- TiO2 (titanium dioxide) (P6422, no. 181): rigid-ion Morse (force field) volume 19.2 Å³ per atom; vs observed: TiO2 (P42/mnm): volume 10.39 Å³/atom (300 K, diffraction)
- ZrVSe2Te2, 2D sheet: MACE-MPA-0 (machine-learned potential) formation energy -0.80 eV per atom